Calculated properties

Compound, Space group, System, Functional, Remark, Result, expt.
Na2LiZr3Rh3Sn3, #44, -, DFT-HSE06, -, highest zone-centre vibration of the computed cell 397.1 cm⁻¹; energy of mixing from LiZrRhSn and NaZrRhSn in the F-43m structure 4.506 meV/atom, -
MgZn3O4, Cmmm, -2.4% uniaxial strain along [100], DFT-r2SCAN, -, mean lattice thermal conductivity at 300 K 10.29 W/(m K); mean lattice thermal conductivity at 300 K with a single isotope of each element 10.43 W/(m K), -
2H-GaS, -, -, rVV10, -, volume 22.3 Å³/atom, volume = 21.57 Å³/atom (diffraction)
Sc2InAuO6, P-1, -, DFT-r2SCAN, -, formation energy -2.42 eV/atom, -
intermetallic MoCo3, #139, -, DFT (LDA), -, density of states within about 0.2 eV of the Fermi level 1.156 states/eV per atom; mean Fermi velocity 2.250 10⁵ m/s; spin polarisation near the Fermi level -10.00 %; largest spin moment on one atom 0.740 μB, -
CoGe2, Cmce, +3.6% shear strain between [001] and [100], DFT-r2SCAN, without LO-TO splitting, highest zone-center phonon frequency 296 cm-1, -
RbBaSb (rubidium barium antimonide), #194, -, DFT-PBEsol, doubtful: the gap is so narrow that the bands may be inverted, hole mass (harmonic mean over directions) 0.151 m_e, -
intermetallic ZrTiFeAl3, #160, -, rMS-RPBEl, -, volume 16.2 Å³/atom, -
BiSbS2Te, Cm, -, rVV10, -, density 6.039 g/cm³; mean distance to the nearest neighbour 2.876 Å; lattice constant a 19.29 Å; lattice constant b 4.160 Å; lattice constant c 7.219 Å; β of the conventional cell 97.16 °, -
Cs2PbSb2 (cesium lead antimonide), #72, -, DFT-HSE06, -, volume 49.7 Å³/atom, -
Ba2LaNbO6, C2/m, -, r2SCAN+D3(BJ)-ATM, -, static dielectric constant 45.1, static permittivity = 45 (Hakki-Coleman resonator)
intermetallic MoCo2, #71, ε_biax = +1% in the (001) plane, DFT-r2SCAN, -, lattice constant a 2.622 Å; lattice constant b 3.695 Å; lattice constant c 7.715 Å; density 9.502 g/cm³; mean distance to the nearest neighbour 2.530 Å; shortest distance from Co to its first shell of neighbours 2.530 Å, -